DFT results

Crystal; Symmetry; System; experiment; Functional; Remark; Result
ZrPS; C2/m, monoclinic; -; -; HSE06; -; density of states within about 0.4 eV of the Fermi level 0.119 states/eV per atom
SnGe3RuP4; P1, triclinic; -; -; LDA; doubtful: it includes the strain energy of another functional's geometry; formation energy -0.18 eV per atom
Ti2MoAl5; P4/mmm, tetragonal; neutral vacant Mo site, supercell of 32 atoms; -; rev-vdW-DF2; -; density of states within about 0.4 eV of the Fermi level 0.662 states/eV per atom
orthorhombic CaHfO3; Pnma, orthorhombic; N atom occupying an O lattice site (next to 2 Ca and 2 Hf), 1 out of 24; -; HISS; doubtful; calculated widest gap near the Fermi level 3.492 eV
monoclinic wolframite ScNbO4; -; vanadium atom occupying a Sc lattice site, 1 out of 4; undoped ScNbO4 (monoclinic wolframite-type, P2/c): band gap = 4.8 eV (powder, UV-vis diffuse reflectance); revPBE0; -; "calculated widest gap near the Fermi level 3.919 eV; calculated gap between filled and empty levels 3.919 eV; net spin moment of the cell 2 μB; largest spin moment on one atom 1.852 μB"
RbTlI2; R3m, rhombohedral; Hg atom occupying a Tl lattice site, 1 out of 7; -; r2SCAN+rVV10; -; "net spin moment of the cell 1 μB; largest spin moment on one atom 0.441 μB"
eta2-AlCu; -; -; -; r2SCAN+SOC; -; density of states within about 0.4 eV of the Fermi level 0.198 states/eV per atom
Au5Cu(110); P4/mmm, tetragonal; film 6.1 angstroms in thickness; -; r2SCAN; -; surface energy 1.16 J/m²
Sr3CaO4; Pm-3m; -; -; HSE06; -; formation energy -2.82 eV per atom
Ni2In2Bi(11-20); P3m1, trigonal; film 4.4 angstroms in thickness; -; HSE06; -; work function 4.20 eV
GaAl7As8; Amm2; neutral As-on-Al antisite (site 1 of 4), 64-atom cell, from the pure elements; -; r2SCAN; -; formation energy 2.75 eV
Mn2Ga2Ge(10-10); P-3m1, trigonal; film 3.5 angstroms in thickness; -; r2SCAN; -; surface energy 1.22 J/m²